PdSn2 in Pnnm by DFT (PBEsol) -> electronic density of states near the Fermi level (within about 0.2 eV) 0.390 states/eV per atom, VRH shear modulus G 32.80 GPa, Young's modulus E in the Hill approximation 87.66 GPa, direction-averaged ωp 5.784 eV, product of resistivity and electron mean free path, averaged over directions 12.96 10⁻¹⁶ Ω m², Poisson's ratio (Voigt–Reuss–Hill average) 0.337
As3Cs2K2Mg4Sb in I4mm, (001) biaxial strain, ε = -0.75% by PET-OMAD-S (machine-learned potential) -> softest optical mode frequency at q = 0 (negative if unstable) 51.70 1/cm
CsH5K2Na2 in C2/m by DFT-LDA (remark: doubtful: it includes the strain energy of another functional's geometry) -> alloy formation enthalpy from the C2/m parent compounds CsK4H5 and CsNa4H5 22.80 meV/atom
LaSi2Zn2 in P4/mmm, at the lattice parameters of Mg2LaSi2 by r2SCAN meta-GGA -> avg. NN distance rNN 2.726 angstrom, average distance from the Zn site to its 8 nearest neighbors 2.901 angstrom
As3MoTaW in R3 by HISS+SOC -> theoretical bandgap 0.00 eV
AgCsMgTe2 in I-4m2, +3% strain applied along the [100] axis by PBEsol+D3(BJ)-ATM (remark: without LO-TO splitting) -> highest phonon wavenumber at q = 0 (without LO–TO splitting) 258 1/cm
Hf3Si2 in P4/mbm, (001) biaxial strain, ε = +1% by PET-OMat-S (machine-learned potential) (remark: without LO-TO splitting) -> highest phonon wavenumber at q = 0 (without LO–TO splitting) 388 1/cm
Rb2CsRhF6 in Fm-3m by DFT (PBEsol) (remark: without LO-TO splitting) -> highest phonon wavenumber at q = 0 (without LO–TO splitting) 544 1/cm
ZnTe in F-43m by CAM-B3LYP -> theoretical bandgap 4.74 eV [expt.: band gap = 2.26 eV]
Ba2CaO3 in C2/c by r2SCAN+D3(BJ) -> average ε∞ 3.708, static refractive index n(0) averaged over directions 1.925
AuPd2 in Immm by DFT (PBEsol) -> incompressibility 194 GPa
Al2As3Ga in P3m1, (10-10) biaxial strain, ε = +2% by r2SCAN meta-GGA -> c-axis length 10.02 angstrom, density ρ 4.107 g/cm^3, avg. NN distance rNN 2.463 angstrom, d_min(As–first shell) 2.461 angstrom, first-shell As bond distance (max.) 2.497 angstrom, ε⊥ (normal to the (10-10) plane) -1.147 %
O5Ta2 in C2/m by HSE06 hybrid DFT (remark: doubtful: a label or description may not fit the structure that was computed) -> theoretical Eg^dir 4.876 eV [expt.: O5Ta2 (Amm2): band gap = 4.0 eV (powder, diffuse reflectance)]
IrLaYZn in F-43m by r2SCAN meta-GGA -> heat of formation -0.56 eV atom⁻¹
F in R-3m by BLYP+D3 (remark: without LO-TO splitting) -> highest phonon wavenumber at q = 0 (without LO–TO splitting) 915 1/cm
Ag5Ba2S6Y in C2/m, (010) biaxial strain, ε = +1% by DFT (PBEsol) -> lattice parameter a 13.84 angstrom, b lattice parameter 4.101 angstrom, c-axis length 11.07 angstrom, density ρ 5.806 g/cm^3, avg. NN distance rNN 2.602 angstrom, d_min(S–first shell) 2.380 angstrom [expt.: Ag5Ba2S6Y (C2/m): a = 14.02, b = 4.18, c = 11.28 Å (295 K, Weissenberg X-ray photography, on the paper's own axes)]